[PBEsol+U] SrCeO3 (strontium cerate) (P3m1), (0001) in-plane biaxial strain of -3% (remark: doubtful): mean electron mass = 6.21 electron masses
[DFT-r2SCAN] MoP3TaW (P-6m2), P-6m2 atomic arrangement with 0% mixed pairs: volume = 15 Å³ per atom
[PET-OMAD-S (machine-learned potential)] AgAl (P4/mmm): shear modulus (Hill average) = 32.30 GPa, Young's modulus (Hill average) = 87.28 GPa, elastic constant C11 = 147.1 GPa, elastic constant C12 = 64.76 GPa, elastic constant C13 = 79.81 GPa, elastic constant C33 = 136.8 GPa
[DFT-PBEsol] InFeNP (Pmm2), +1.5% biaxial strain in the (001) plane: longest distance from Fe to its first shell of neighbours = 1.851 Å, strain normal to the (001) plane = -1.729 %
[B3LYP] Cd2STe (P3m1), +1.5% biaxial strain in the (0001) plane: calculated smallest direct gap = 1.314 eV
[PBE+D3(BJ)] HfSeTe (P3m1), -3% axial strain in the [1-100] direction: lattice constant a = 3.713 Å, lattice constant c = 6.415 Å, density = 8.206 g/cm³, mean distance to the nearest neighbour = 2.713 Å, shortest distance from Te to its first shell of neighbours = 2.860 Å, longest distance from Te to its first shell of neighbours = 2.882 Å
[DFT-PBE] L11 CuNi: mean Fermi velocity = 3.568 10⁵ m/s
[DFT-r2SCAN] AlGa3P4 (Cm), under biaxial strain of +2% in the (010) plane, other dimensions fixed: calculated band gap = 1.8 eV
[PET-OMAD-S (machine-learned potential)] wurtzite boron nitride, (10-10) in-plane biaxial strain of -1%: volume = 6 Å³ per atom [experiment: unstrained BN (F-43m): volume 5.91 Å³/atom (diffraction)]
[DFT-HSE06] BiBr2F2Na (P4mm), (001) in-plane biaxial strain of +2%: calculated smallest direct gap = 2.618 eV
[DFT-PBEsol] Cr5N6Ta (P-6m2), (0001) in-plane biaxial strain of -3%: density of states within about 0.4 eV of the Fermi level = 0.576 states/eV per atom
[DFT-PBE] AlGaP2 (P-4m2), +1.5% axial strain in the [100] direction (remark: without LO-TO splitting): top optical phonon = 423 cm⁻¹